We ran HSE on the (110) surface of ZrRhAs in F-43m (4.3 Å film) and found that its calculated smallest direct gap is 1.011 eV. When orthorhombic GeSi3(001) in No. 59 (10.9 Å thick hydrogen-passivated film) is calculated with HSE, the calculated smallest direct gap is 1.775 eV. When orthorhombic Zn2NBr(100) in No. 33 (15.5 Å thick) is calculated with GGA-PBEsol, the calculated smallest direct gap is 1.561 eV. Measurements on bulk Zn2NBr (Pna21) find a band gap of 3.28 eV. We ran r2SCAN+D3(BJ) on monoclinic Sn4PtS9Se in No. 8 and found that its calculated smallest direct gap is 1.638 eV. We ran HSE on tetragonal Pb2SeTe(100) in No. 141 (9.4 Å thick) and found that its calculated smallest direct gap is 1.045 eV. As measured, bulk PbSe0.5Te0.5 (alloy, Fm-3m) has a band gap of 0.3 eV (300 K, optical gap). When the (100) surface of Cd4HgSSe4 in Imm2 (6.4 Å film) is calculated with BLYP, the calculated smallest direct gap is 1.380 eV. We ran r²SCAN on tetragonal Cd2HgS2Te(100) in No. 119 (4.3 Å thick) and found that its calculated smallest direct gap is 1.468 eV. We ran TASK on laurionite-type BaHOCl(010) (4.8 Å thick) (remark: doubtful: the result may have an error that comes from the set-up or the analysis) and found that its calculated smallest direct gap is 6.218 eV. We ran HSE on tetragonal In3PAs2 in No. 119 and found that its calculated smallest direct gap is 0.685 eV. In experiments on In3PAs2 (alloy, F-43m), the band gap is 0.7 eV (0 K, transmission edge and photoluminescence). We ran SG4 on monoclinic HfGeN2O in No. 9 and found that its calculated smallest direct gap is 3.526 eV. When monoclinic CsVCl6(010) in No. 12 (10.3 Å thick) is calculated with WC, the calculated smallest direct gap is 0.776 eV. When the (010) surface of Ca2CdSb2 in Pnma (9.2 Å film) is calculated with HSE03, the calculated smallest direct gap is 0.992 eV. When orthorhombic CsRbTe3(110) in No. 36 (20.5 Å thick) is calculated with HSE, the calculated smallest direct gap is 1.452 eV. We ran HSE06+D3 on a 2D sheet of rhombohedral ZrS2 in No. 166 (3L) and found that its calculated smallest direct gap is 2.585 eV. We ran HSE on anticotunnite Li2O(001) (8.7 Å thick) and found that its calculated smallest direct gap is 3.828 eV. We ran r²SCAN on tetragonal SnS(001) in No. 129 (17.2 Å thick) and found that its calculated smallest direct gap is 1.064 eV. In the lab, bulk SnS (orthorhombic puckered-layer (Pmcn), Pnma) shows a smallest direct gap of 1.28 eV (300 K, polarized reflection/transmission). When trigonal Hg2ZnSe3(11-20) in No. 156 (10.5 Å thick) is calculated with GGA-PBEsol, the calculated smallest direct gap is 0.658 eV. We ran HSE on trigonal Ti3Pt2NiGe3(11-20) in No. 156 (4.1 Å thick) and found that its calculated smallest direct gap is 0.681 eV. When trigonal Na2SrO2(11-20) in No. 164 (7.5 Å thick) is calculated with LDA, the calculated smallest direct gap is 2.031 eV. When monoclinic Rb2HOCl(010) in No. 11 (4.4 Å thick) is calculated with HSE, the calculated smallest direct gap is 4.534 eV. We ran HSE on the (010) surface of Sc2InN3 in Pmmn (9.1 Å film) and found that its calculated smallest direct gap is 2.523 eV. We ran HSE on the (100) surface of CsLi2Sb in Pmmn (9.5 Å film) and found that its calculated smallest direct gap is 1.819 eV. We ran HSEsol+SOC on the (100) surface of SrB2C2 in P4/mbm (13.5 Å film) and found that its calculated smallest direct gap is 1.292 eV. When trigonal CsCdTlCl6(11-20) in No. 149 (6.8 Å thick) is calculated with r²SCAN, the calculated smallest direct gap is 2.468 eV. We ran r2SCAN+D3(BJ) on a 2D sheet of trigonal InGeS3 in No. 162 (4L) and found that its calculated smallest direct gap is 2.124 eV. We ran HSE12 on the (100) surface of SrBe2N2 in I4/mcm (11.2 Å film) and found that its calculated smallest direct gap is 3.104 eV. We ran evGW0@r2SCAN on the (100) surface of CaMgGe in Pnma (11.1 Å film) and found that its calculated smallest direct gap is 0.589 eV. When the (110) surface of CdGeN2 in I-42d (5.2 Å film) is calculated with HSE, the calculated smallest direct gap is 2.183 eV. We ran r2SCAN+SOC on monoclinic NbCuTe2(010) in No. 11 (7.5 Å thick) and found that its calculated smallest direct gap is 0.707 eV. We ran LDA on a 2D sheet of monoclinic Bi2Sb2S3Te3 in No. 6 (2L) and found that its calculated smallest direct gap is 0.613 eV. We ran HSE on Cd5S4Se in R-3m and found that its calculated smallest direct gap is 1.168 eV. When LiGaO2 in I-42d is calculated with HISS, the calculated smallest direct gap is 6.041 eV. In the lab, LiGaO2 (Pna21) shows a band gap of 5.2 eV.